Computed values

| formula | symmetry | theory | remark | result | expt. |
|---|---|---|---|---|---|
| Ba2Bi2O5 | P21/c | DFT-PBEsol | - | lowest zone-center optical phonon frequency (negative if imaginary) 41.14 cm^-1 | - |
| Mg3PCl3 | Pm | r2SCAN+SOC | - | heat of formation -1.56 eV per atom | - |
| TiSi3C4 | R3m | LAK | - | directional harmonic mean hole mass ⟨1/mh*⟩⁻¹ 0.691 mₑ | - |
| NaBa2AgBr6 | R3 | DFT-r2SCAN | - | static relative permittivity 7.2 | - |
| Ca2Cu4SeS3 | Cm | PET-MAD-S 1.6 (machine-learned potential) | - | heat of formation -1.08 eV per atom | - |
| CTe2 | R-3c | B3LYP | - | computed band-gap energy 2.05 eV | - |
| CsInRuH6 | P312 | DFT-r2SCAN | - | mean atomic volume 14.6 A^3/atom | - |
| MnNb2Rh3 | P4/mmm | r2SCAN+rVV10 | not the ground state | heat of formation -0.44 eV per atom | - |
| CdB2GeO6 | R-3 | DFT-PBEsol | - | GH 71.43 GPa; Young's modulus (Voigt–Reuss–Hill average) 186.4 GPa; c11 352.3 GPa; c12 128.7 GPa; c13 98.97 GPa | - |
| Al2BAs3 | P3m1 | PET-OMAD-S (machine-learned potential) | - | mean atomic volume 19.8 A^3/atom | - |
| LiReO4 | I-4 | MACE-MPA-0 (machine-learned potential) | doubtful | GH 5.27 GPa; Young's modulus (Voigt–Reuss–Hill average) 14.74 GPa; polycrystalline Poisson's ratio ν (Hill average) 0.400; aggregate compressional wave velocity VP 3.430 km/s; transverse sound velocity vt of the polycrystalline aggregate 1.402 km/s; Debye characteristic temperature from elastic data 158.3 K | - |
| LiPtAl2 | Fm-3m | DFT-r2SCAN | - | unit cell dimension a 6.047 Å; mass density 7.690 g/cm³; ⟨dNN⟩ 2.618 Å | a = 5.991 Å (diffraction) |